First-principles data

compound & space group & system & theory & result & expt. \\
\hline
HgMg2S4Zn & #8 & - & PET-OMat-S (machine-learned potential) & shear modulus (Hill average) 20.88 GPa; Young's modulus (Hill average) 55.70 GPa & - \\
GeN8Si5 & #166 & - & PBE & shear modulus (Hill average) 231.5 GPa; Young's modulus (Hill average) 544.3 GPa; elastic constant C11 630.2 GPa; elastic constant C12 125.5 GPa; elastic constant C13 80.11 GPa & - \\
MgZnNF & P-6m2 & - & PBEsol & shear modulus (Hill average) 45.42 GPa; Young's modulus (Hill average) 120.9 GPa; elastic constant C11 183.0 GPa; elastic constant C12 120.3 GPa; elastic constant C13 60.48 GPa; elastic constant C33 226.4 GPa & - \\
Ag3Au3Sn2 & #6 & - & MACE-MPA-0 (machine-learned potential) & shear modulus (Hill average) 12.36 GPa; Young's modulus (Hill average) 35.16 GPa; Poisson's ratio (Hill average) 0.422; longitudinal speed of sound in a polycrystal 2.737 km/s; transverse speed of sound in a polycrystal 1.006 km/s; elastic Debye temperature 126.2 K & - \\
GaIn2Sb3 & #8 & - & MACE-MPA-0 (machine-learned potential) & shear modulus (Hill average) 19.94 GPa; Young's modulus (Hill average) 51.89 GPa; Poisson's ratio (Hill average) 0.301; Vickers hardness (empirical estimate) 3.012 GPa; longitudinal speed of sound in a polycrystal 3.593 km/s; transverse speed of sound in a polycrystal 1.917 km/s & - \\
CoFe14Ni & #65 & - & MACE-MPA-0 (machine-learned potential) & shear modulus (Hill average) 93.33 GPa; Young's modulus (Hill average) 242.3 GPa & - \\
Ca3ZnF8 & Cmmm & - & SevenNet-l3i5 (machine-learned potential) & shear modulus (Hill average) 26.35 GPa; Young's modulus (Hill average) 70.36 GPa; Poisson's ratio (Hill average) 0.335; longitudinal speed of sound in a polycrystal 5.889 km/s; transverse speed of sound in a polycrystal 2.933 km/s; elastic Debye temperature 395.1 K & - \\
Al4PAs3 & Pmm2 & - & SevenNet-l3i5 (machine-learned potential) & shear modulus (Hill average) 33.16 GPa; Young's modulus (Hill average) 86.24 GPa; Poisson's ratio (Hill average) 0.300; Vickers hardness (empirical estimate) 5.008 GPa; longitudinal speed of sound in a polycrystal 5.914 km/s; transverse speed of sound in a polycrystal 3.159 km/s & - \\
O3SrTi & #221 & on the lattice of SrMnO3 & PBEsol & shear modulus (Hill average) 146.7 GPa; Young's modulus (Hill average) 371.0 GPa; elastic constant C11 495.8 GPa; elastic constant C12 145.5 GPa; elastic constant C44 130.3 GPa & unstrained O3SrTi (Pm-3m): shear modulus = 115 GPa, Young's modulus = 285 GPa; unstrained O3SrTi (cubic perovskite, Pm-3m): C11 = 316 GPa; unstrained O3SrTi (cubic, Pm-3m): C12 = 100.64 GPa (single crystal, 298 K), C44 = 121.5 GPa (single crystal, 298 K, adiabatic) \\
AlIn2N4Y & #8 & - & PET-MAD-S 1.6 (machine-learned potential) & shear modulus (Hill average) 51.43 GPa; Young's modulus (Hill average) 137.3 GPa; Poisson's ratio (Hill average) 0.334; longitudinal speed of sound in a polycrystal 6.043 km/s; transverse speed of sound in a polycrystal 3.014 km/s; elastic Debye temperature 410.8 K & - \\
CdCs2F6Mo & #225 & - & MACE-MPA-0 (machine-learned potential) & shear modulus (Hill average) 3.98 GPa; Young's modulus (Hill average) 11.10 GPa; elastic constant C11 19.72 GPa; elastic constant C12 16.08 GPa; elastic constant C44 6.68 GPa; Poisson's ratio (Hill average) 0.393 & - \\
Ag5CuSn2 & Pmm2 & - & PET-MAD-S 1.6 (machine-learned potential) & shear modulus (Hill average) 21.83 GPa; Young's modulus (Hill average) 60.22 GPa & - \\
C4Si3Ta & #156 & - & PET-OMat-S (machine-learned potential) & shear modulus (Hill average) 115.1 GPa; Young's modulus (Hill average) 289.5 GPa; elastic constant C11 398.8 GPa; elastic constant C12 108.7 GPa; elastic constant C13 80.87 GPa; elastic constant C33 452.6 GPa & - \\
WHfIr2O8 & Pmmm & - & MACE-MPA-0 (machine-learned potential) & shear modulus (Hill average) 78.90 GPa; Young's modulus (Hill average) 211.6 GPa & - \\
Zn5HgS6 & P3m1 & - & PET-OMat-S (machine-learned potential) & shear modulus (Hill average) 30.78 GPa; Young's modulus (Hill average) 79.74 GPa; elastic constant C11 102.7 GPa; elastic constant C12 45.85 GPa; elastic constant C13 39.61 GPa; elastic constant C33 130.6 GPa & - \\
TiSiO4 & F-43m & - & AM05 & shear modulus (Hill average) 25.61 GPa; Young's modulus (Hill average) 71.50 GPa; elastic constant C11 137.1 GPa; elastic constant C12 103.5 GPa; elastic constant C44 33.98 GPa & - \\
AlCd2GaO8Sc2 & #6 & - & MACE-MPA-0 (machine-learned potential) & shear modulus (Hill average) 40.45 GPa; Young's modulus (Hill average) 110.9 GPa; Poisson's ratio (Hill average) 0.371; longitudinal speed of sound in a polycrystal 6.198 km/s; transverse speed of sound in a polycrystal 2.804 km/s; elastic Debye temperature 406.3 K & - \\
Zn3Se2 & P4mm & - & PET-OMat-S (machine-learned potential) & shear modulus (Hill average) 4.17 GPa; Young's modulus (Hill average) 10.74 GPa; Poisson's ratio (Hill average) 0.286; longitudinal speed of sound in a polycrystal 1.924 km/s; transverse speed of sound in a polycrystal 1.053 km/s; elastic Debye temperature 111.0 K & - \\
SrPbSn2O6 & P4/mmm & - & MACE-MPA-0 (machine-learned potential) & shear modulus (Hill average) 81.79 GPa; Young's modulus (Hill average) 205.5 GPa; elastic constant C11 260.8 GPa; elastic constant C12 80.31 GPa; elastic constant C13 80.13 GPa; elastic constant C33 262.9 GPa & - \\
As3B4In3Sb4 & #160 & - & PET-OMAD-S (machine-learned potential) & shear modulus (Hill average) 24.30 GPa; Young's modulus (Hill average) 65.29 GPa; elastic constant C11 97.53 GPa; elastic constant C12 41.82 GPa; elastic constant C13 55.84 GPa; elastic constant C33 138.4 GPa & - \\
Al5GaP6 & #157 & - & GFN1-xTB (tight binding) & shear modulus (Hill average) 37.18 GPa; Young's modulus (Hill average) 94.11 GPa; elastic constant C11 122.5 GPa; elastic constant C12 45.84 GPa; elastic constant C13 31.07 GPa; elastic constant C33 141.0 GPa & - \\
PtSiW & #62 & - & PET-OMat-S (machine-learned potential) & shear modulus (Hill average) 65.14 GPa; Young's modulus (Hill average) 178.6 GPa & - \\
zinc-blende GeSi & - & - & MACE-MPA-0 (machine-learned potential) & shear modulus (Hill average) 42.90 GPa; Young's modulus (Hill average) 108.1 GPa; energy relative to the Imm2 structure 13.31 meV/atom; Poisson's ratio (Hill average) 0.260; Vickers hardness (empirical estimate) 6.478 GPa; longitudinal speed of sound in a polycrystal 5.862 km/s & - \\
CIn2N & #166 & - & MACE-MPA-0 (machine-learned potential) & shear modulus (Hill average) 48.33 GPa; Young's modulus (Hill average) 126.3 GPa; elastic constant C11 172.6 GPa; elastic constant C12 75.87 GPa; elastic constant C13 75.13 GPa; elastic constant C33 181.4 GPa & - \\
Co4NbTa & #216 & - & SevenNet-0 (machine-learned potential) & shear modulus (Hill average) 54.95 GPa; Young's modulus (Hill average) 151.5 GPa; elastic constant C11 262.5 GPa; elastic constant C12 180.0 GPa; elastic constant C44 66.62 GPa; Poisson's ratio (Hill average) 0.378 & - \\
Ga7AlSb8 & P3m1 & - & PET-OMAD-S (machine-learned potential) & shear modulus (Hill average) 26.36 GPa; Young's modulus (Hill average) 66.80 GPa; elastic constant C11 84.98 GPa; elastic constant C12 33.68 GPa; elastic constant C13 23.28 GPa; elastic constant C33 100.1 GPa & - \\
Fe4B3 & C2/c & - & PET-OMat-S (machine-learned potential) & shear modulus (Hill average) 141.9 GPa; Young's modulus (Hill average) 353.8 GPa; Poisson's ratio (Hill average) 0.246; longitudinal speed of sound in a polycrystal 7.712 km/s; transverse speed of sound in a polycrystal 4.474 km/s; elastic Debye temperature 722.7 K & - \\
BN & F-43m & - & rev-vdW-DF2 & shear modulus (Hill average) 386.0 GPa; Young's modulus (Hill average) 864.1 GPa; energy relative to the P-6m2 structure -5.07 meV/atom & shear modulus = 399 GPa (zincblende, single crystal, Brillouin scattering), Young's modulus = 850 GPa (cubic, ceramic, 298 K) \\
Cd2MgS5Zn2 & #160 & - & PET-OMat-S (machine-learned potential) & shear modulus (Hill average) 22.46 GPa; Young's modulus (Hill average) 59.67 GPa; elastic constant C11 87.03 GPa; elastic constant C12 43.72 GPa; elastic constant C13 38.58 GPa; elastic constant C33 106.4 GPa & - \\
Sn3P4 & P63/m & - & PBEsol & shear modulus (Hill average) 12.47 GPa; Young's modulus (Hill average) 33.98 GPa; elastic constant C11 55.26 GPa; elastic constant C12 37.00 GPa; elastic constant C13 26.52 GPa; elastic constant C33 81.36 GPa & - \\
CdCl2 & #122 & - & PBE & shear modulus (Hill average) 2.05 GPa; Young's modulus (Hill average) 5.22 GPa; elastic constant C11 5.58 GPa; elastic constant C12 1.44 GPa; elastic constant C13 5.23 GPa & - \\
As4Ga5P & #8 & - & PET-OMat-S+D3(BJ) (machine-learned potential) & shear modulus (Hill average) 39.92 GPa; Young's modulus (Hill average) 100.2 GPa; Poisson's ratio (Hill average) 0.256; Vickers hardness (empirical estimate) 6.027 GPa; longitudinal speed of sound in a polycrystal 4.909 km/s; transverse speed of sound in a polycrystal 2.813 km/s & - \\